How well do first-principles methods describe CH5PO3N2 (P-1)?

Volume
- calculated, HSE06+D3: 9.15 Å³/atom
- calculated, r2SCAN+rVV10: 8.64 Å³/atom
- experiment: 9.35 Å³/atom (296 K, diffraction)